DFT results

| Formula | Symmetry | Case | measured | Theory | Remark | Result |
|---|---|---|---|---|---|---|
| hexagonal trisodium phosphide | - | at the lattice parameters of Na3As | - | PBEsol | - | average distance from each atom to its closest neighbor 2.931 Å; average distance from the P site to its 11 nearest neighbors 3.127 Å |
| tetragonal WHfO5 | I4mm, no. 107 | - | - | PBE | - | unit cell dimension a 5.330 Å; c 9.693 Å; density ρ 5.335 g cm⁻³; average distance from each atom to its closest neighbor 1.876 Å |
| wurtzite AlN | P63mc | -1% biaxial strain in the (0001) plane | unstrained AlN (wurtzite, P63mc): band gap 6.2 eV (300 K, direct) | GLLB-SC | - | calculated minimum vertical band gap 6.517 eV |
| hexagonal SbVC2 | P63mc, no. 186 | - | - | PET-OMat-S (machine-learned potential) | - | elastic constant C44 27.01 GPa; polycrystalline Poisson's ratio ν (Hill average) 0.342; vL (polycrystal) 5.277 km s⁻¹; S-wave velocity of the polycrystalline material 2.588 km s⁻¹; ΘD (elastic) 356.4 K |
| rhombohedral GeSi3C4 | R3m, no. 160 | - | - | PBEsol | - | density of states N(E) averaged over approximately EF ± 0.2 eV 0.096 states/eV per atom |
| hexagonal nickel monoboride | P63/mmc, no. 194 | - | NiB (CrB type, Cmcm): density 7.13 g/cm³ | PBEsol | - | unit cell dimension a 3.343 Å; c 3.444 Å; density ρ 6.925 g cm⁻³; average distance from each atom to its closest neighbor 1.918 Å; shortest bond length from Ni to its first coordination sphere 2.113 Å; longest center-to-vertex distance in the Ni coordination polyhedron 2.113 Å |
| ReSSe | - | two-dimensional structure | - | SevenNet-0 (machine-learned potential) | without LO-TO splitting | highest phonon wavenumber at q = 0 (without LO–TO splitting) 408 cm⁻¹ |
| hexagonal Ru6GeSi2 | P-62m, no. 189 | - | - | MACE-MPA-0 (machine-learned potential) | - | elastic constant C44 122.7 GPa; polycrystalline Poisson's ratio ν (Hill average) 0.346; vL (polycrystal) 6.152 km s⁻¹; S-wave velocity of the polycrystalline material 2.987 km s⁻¹; ΘD (elastic) 415.4 K |
| hexagonal CrRuCN | P63mc, no. 186 | - | - | PBEsol | - | volume 9 Å^3/atom |
| trigonal Al5InN6 | P3m1, no. 156 | -1.6% isotropic strain within the (0001) plane | - | LDA | - | strain perpendicular to the (0001) plane 0.949 % |
| Ni5Pd3 | I4/mmm | +1% biaxial strain in the (001) plane, other dimensions held | - | PBEsol | - | total magnetic moment per atom 0.6 μ_B/atom |
| cubic TaGe | F-43m, no. 216 | pressurized to 4 GPa | - | PET-OMAD-S (machine-learned potential) | - | volume 23 Å^3/atom |
| H2CoO2 | P-3m1 | - | - | PBE+D2 | - | density of states N(E) averaged over approximately EF ± 0.2 eV 0.892 states/eV per atom; spin polarization near EF -100 %; largest on-site spin moment 2.556 μ_B |
| HfTiO4 | I-4m2 | - | - | PBE | - | calculated minimum vertical band gap 2.564 eV |
| defect chalcopyrite Al2HgSe4 | - | -1.5% isotropic strain within the (110) plane | - | HSE06@PBE | - | calculated Eg 2.3 eV |
| TiGaSb | Fdd2 | - | - | LDA | - | volume 18 Å^3/atom |
| MoSn2Se6 | C2/m | - | - | LDA | not the ground state | density of states N(E) averaged over approximately EF ± 0.2 eV 0.635 states/eV per atom; largest on-site spin moment 0.000 μ_B |
| hexagonal TaCsS3 | P63mc, no. 186 | -1% isotropic strain within the (0001) plane | - | PET-OMat-S (machine-learned potential) | - | volume 29 Å^3/atom |
| tetragonal CrWO6 | P4/mmm, no. 123 | - | - | MACE-MPA-0 (machine-learned potential) | - | elastic constant C44 48.20 GPa; polycrystalline Poisson's ratio ν (Hill average) 0.237; vL (polycrystal) 7.104 km s⁻¹; S-wave velocity of the polycrystalline material 4.169 km s⁻¹; ΘD (elastic) 573.9 K |
| tetragonal SnMgO2 | P4/nmm, no. 129 | - | - | SevenNet-0 (machine-learned potential) | doubtful: it includes the strain energy of another functional's geometry | heat of formation -1.8 eV per atom |
| stannic sulfide | - | two-dimensional structure | - | PBE | - | EA 5.4 eV |
| CaB6 | Pm-3m | - | volume 10.17 Å³/atom (diffraction) | r2SCAN | - | volume 10 Å^3/atom |
| tetragonal NbScSr2O6 | I4/m, no. 87 | under uniaxial strain of -1.5% in the [100] direction | - | PBEsol | doubtful | harmonic average of the effective mass of holes over crystal directions 2.247 m_e |
| CaB2SnO6 | R-3 | - | - | HSE06@PBE | - | calculated Eg 5.5 eV |